compound	space group	case	functional	result	experiment
Ni11Zn2O13	Immm, orthorhombic	-	PBE+U	a-axis length 2.995 Å; lattice parameter b 4.236 Å; cell parameter along the c axis 38.93 Å	-
Ru3Rh	Pm-3m, cubic	-	GGA-PBEsol	a-axis length 3.769 Å; crystal density 12.60 g/cm³; mean nearest-neighbor separation 2.665 Å	-
Hf2CN	R-3m, rhombohedral	biaxially strained by +0.5% in the (0001) plane	GGA-PBEsol	a-axis length 3.235 Å; cell parameter along the c axis 15.72 Å; crystal density 13.39 g/cm³; mean nearest-neighbor separation 2.277 Å; minimum first-shell coordination distance d_min of C 2.272 Å; distance from C to its farthest first-shell neighbor 2.272 Å	-
Nd2NiO4	Fmmm, orthorhombic	-	GGA-PBEsol	a-axis length 5.276 Å; lattice parameter b 5.331 Å; cell parameter along the c axis 12.17 Å; crystal density 7.978 g/cm³; mean nearest-neighbor separation 2.066 Å; minimum first-shell coordination distance d_min of Nd 2.264 Å	-
CdMnS2	Cm, monoclinic	ε_[100] = +2.4%, uniaxial	GGA-PBEsol	a-axis length 7.118 Å; lattice parameter b 11.92 Å; cell parameter along the c axis 6.499 Å; crystal density 4.183 g/cm³; mean nearest-neighbor separation 2.424 Å; minimum first-shell coordination distance d_min of Cd 2.526 Å	-
GeSi5	P3m1, trigonal	at p = 3 GPa	GGA-PBEsol	a-axis length 3.834 Å; cell parameter along the c axis 9.388 Å; crystal density 2.960 g/cm³; mean nearest-neighbor separation 2.337 Å	-
Al3GaO6	R3	-	GGA-PBEsol	a-axis length 4.832 Å; cell parameter along the c axis 13.12 Å; crystal density 4.631 g/cm³; mean nearest-neighbor separation 1.873 Å; minimum first-shell coordination distance d_min of O 1.867 Å; distance from O to its farthest first-shell neighbor 2.094 Å	-
Mn3SnN	R-3m, rhombohedral	-	GGA-PBE	a-axis length 5.563 Å; cell parameter along the c axis 7.081 Å; crystal density 7.809 g/cm³; mean nearest-neighbor separation 2.151 Å; minimum first-shell coordination distance d_min of N 1.993 Å; distance from N to its farthest first-shell neighbor 1.993 Å	-
CoNi4Si10	C2/m	+1.5% uniaxial strain along [010]	GGA-PBE	a-axis length 12.68 Å; lattice parameter b 3.891 Å; cell parameter along the c axis 9.357 Å; crystal density 4.782 g/cm³; mean nearest-neighbor separation 2.331 Å; minimum first-shell coordination distance d_min of Si 2.314 Å	-
TaNbN2	Pmc21, orthorhombic	-	GGA-PBE	a-axis length 3.204 Å; lattice parameter b 5.726 Å; cell parameter along the c axis 5.678 Å; crystal density 9.623 g/cm³; mean nearest-neighbor separation 2.054 Å	-
SnGeS4	-	freestanding sheet, in-plane uniaxial ε = -2%, ⊥ shortest lattice translation	GGA-PBE	a-axis length 3.590 Å; lattice parameter b 6.074 Å; mean nearest-neighbor separation 2.458 Å; vertical distance between the top and bottom atoms 2.923 Å; minimum first-shell coordination distance d_min of S 2.418 Å; distance from S to its farthest first-shell neighbor 2.568 Å	-
TiSnS4	P-3m1, trigonal	biaxially strained by -1.2% in the (0001) plane	PBE+D3(BJ)	a-axis length 3.488 Å; cell parameter along the c axis 11.44 Å; crystal density 4.062 g/cm³; mean nearest-neighbor separation 2.487 Å; minimum first-shell coordination distance d_min of S 2.439 Å; distance from S to its farthest first-shell neighbor 2.535 Å	-
rhombohedral Bi	R-3m	-1.5% biaxial strain in the (0001) plane	r2SCAN meta-GGA	a-axis length 4.466 Å; cell parameter along the c axis 12.69 Å; crystal density 9.498 g/cm³; mean nearest-neighbor separation 3.055 Å; minimum first-shell coordination distance d_min of Bi 3.055 Å; distance from Bi to its farthest first-shell neighbor 3.656 Å	unstrained Bi (A7, R-3m): density = 9.8 g/cm³ (293 K); unstrained Bi (rhombohedral, R-3m): a = 4.546, c = 11.862 Å (298 K, hexagonal axes)
Cs3ZnBr5	I4/mcm	-	r2SCAN meta-GGA	a-axis length 9.679 Å; cell parameter along the c axis 15.21 Å; crystal density 4.024 g/cm³; mean nearest-neighbor separation 2.965 Å; minimum first-shell coordination distance d_min of Br 2.409 Å; distance from Br to its farthest first-shell neighbor 3.803 Å	a = 9.633, c = 15.141 Å (X-ray diffraction)
cubic perovskite BaTiO3	-	-	GGA-PBEsol	a-axis length 3.973 Å; crystal density 6.176 g/cm³; mean nearest-neighbor separation 2.151 Å	a = 4.012 Å (cubic perovskite, cubic phase, stable above 393 K), density = 6 g/cm³ (cubic perovskite, approximate)
SnGeO4	P-421m, tetragonal	-	GGA-PBEsol	a-axis length 4.597 Å; cell parameter along the c axis 6.110 Å; crystal density 6.568 g/cm³; mean nearest-neighbor separation 1.930 Å	-
Cd2ZnF6	Immm, orthorhombic	at p = 3 GPa	rev-vdW-DF2	a-axis length 3.761 Å; lattice parameter b 5.284 Å; cell parameter along the c axis 11.02 Å; crystal density 6.132 g/cm³; mean nearest-neighbor separation 2.213 Å; minimum first-shell coordination distance d_min of F 2.166 Å	-
AlB3P4	P-43m, cubic	ε_[111] = +1.5%, uniaxial	GGA-PBEsol	a-axis length 4.801 Å; crystal density 2.752 g/cm³; mean nearest-neighbor separation 2.051 Å; minimum first-shell coordination distance d_min of P 2.023 Å; distance from P to its farthest first-shell neighbor 2.243 Å	-
ReAl6	Cmcm	+2.4% uniaxial strain along [100]	GGA-PBE	a-axis length 7.812 Å; lattice parameter b 6.601 Å; cell parameter along the c axis 9.028 Å; crystal density 4.966 g/cm³; mean nearest-neighbor separation 2.587 Å; minimum first-shell coordination distance d_min of Re 2.535 Å	unstrained ReAl6 (Cmcm): density = 5.1 g/cm³ (X-ray)
InSc3O6	Pm	at 2 GPa	r2SCAN meta-GGA	a-axis length 5.947 Å; lattice parameter b 3.438 Å; cell parameter along the c axis 6.416 Å; crystal density 4.602 g/cm³; mean nearest-neighbor separation 2.055 Å; minimum first-shell coordination distance d_min of O 1.971 Å	-
BiNbO4	Cmmm, orthorhombic	-	GGA-PBEsol	a-axis length 7.180 Å; lattice parameter b 7.270 Å; cell parameter along the c axis 3.221 Å; crystal density 7.228 g/cm³; mean nearest-neighbor separation 2.035 Å	BiNbO4 (phase not stated): density = 7.297 g/cm³ (from XRD lattice parameters)
IrRhCu6	P-6m2, hexagonal	at p = 4 GPa	GGA-PBEsol	a-axis length 5.145 Å; cell parameter along the c axis 4.164 Å; crystal density 11.77 g/cm³; mean nearest-neighbor separation 2.547 Å; minimum first-shell coordination distance d_min of Rh 2.570 Å; distance from Rh to its farthest first-shell neighbor 2.573 Å	-
Cs2LiBiBr6	Fm-3m, cubic	ε_[111] = +1%, uniaxial	GGA-PBEsol	a-axis length 11.07 Å; crystal density 4.705 g/cm³; mean nearest-neighbor separation 2.954 Å; minimum first-shell coordination distance d_min of Cs 3.898 Å; distance from Cs to its farthest first-shell neighbor 3.935 Å; mean transverse strain ε_trans -0.280 %	-
Zr4Co7Ge6	Im-3m, cubic	-	GGA-PBE	a-axis length 7.882 Å; crystal density 8.228 g/cm³; mean nearest-neighbor separation 2.521 Å; minimum first-shell coordination distance d_min of Ge 2.433 Å; distance from Ge to its farthest first-shell neighbor 2.856 Å	-
NbMoTe4	Pmma	at 2 GPa	rVV10	a-axis length 13.65 Å; lattice parameter b 3.635 Å; cell parameter along the c axis 6.287 Å; crystal density 7.444 g/cm³; mean nearest-neighbor separation 2.769 Å; average of the 3 shortest interatomic distances from the Te site 2.787 Å	-
Ga2TeSe	R3m, rhombohedral	-	PBE+D3(BJ)	a-axis length 3.939 Å; cell parameter along the c axis 24.30 Å; crystal density 5.278 g/cm³; mean nearest-neighbor separation 2.517 Å; minimum first-shell coordination distance d_min of Te 2.638 Å; distance from Te to its farthest first-shell neighbor 2.638 Å	-
YNbCS	R3m	at 6 GPa	r2SCAN meta-GGA	a-axis length 3.415 Å; cell parameter along the c axis 18.22 Å; crystal density 6.113 g/cm³; mean nearest-neighbor separation 2.365 Å; minimum first-shell coordination distance d_min of S 2.583 Å; distance from S to its farthest first-shell neighbor 2.782 Å	-
D019 YAl3	P63/mmc, hexagonal	biaxially strained by -1.2% in the (0001) plane	GGA-PBEsol	a-axis length 6.156 Å; cell parameter along the c axis 4.592 Å; crystal density 3.743 g/cm³; mean nearest-neighbor separation 2.818 Å; minimum first-shell coordination distance d_min of Al 2.750 Å; distance from Al to its farthest first-shell neighbor 3.406 Å	unstrained YAl3 (hexagonal, high-temperature): density = 3.6 g/cm³; unstrained YAl3 (P63/mmc): a = 6.276, c = 4.582 Å
Hf2ZrS3Se3	P3m1	-1.5% biaxial strain in the (0001) plane	r2SCAN+D3(BJ)	a-axis length 3.640 Å; cell parameter along the c axis 18.20 Å; crystal density 6.212 g/cm³; mean nearest-neighbor separation 2.589 Å; minimum first-shell coordination distance d_min of Hf 2.526 Å; distance from Hf to its farthest first-shell neighbor 2.652 Å	-
ZrMoN2	P-3m1	-1.5% biaxial strain in the (11-20) plane	GGA-PBEsol	a-axis length 2.912 Å; cell parameter along the c axis 5.720 Å; crystal density 8.397 g/cm³; mean nearest-neighbor separation 2.189 Å; minimum first-shell coordination distance d_min of Mo 2.164 Å; distance from Mo to its farthest first-shell neighbor 2.169 Å	-
Ti3VC2N2	Cm, monoclinic	-	GGA-PBEsol	a-axis length 9.902 Å; lattice parameter b 2.972 Å; cell parameter along the c axis 5.146 Å; crystal density 5.489 g/cm³; mean nearest-neighbor separation 2.078 Å; conventional unit cell angle β 99.90 deg	-
TaMoSe4	-	freestanding sheet	r2SCAN meta-GGA	a-axis length 3.408 Å; lattice parameter b 5.912 Å; mean nearest-neighbor separation 2.557 Å; vertical distance between the top and bottom atoms 3.326 Å; minimum first-shell coordination distance d_min of Se 2.554 Å; distance from Se to its farthest first-shell neighbor 2.593 Å	-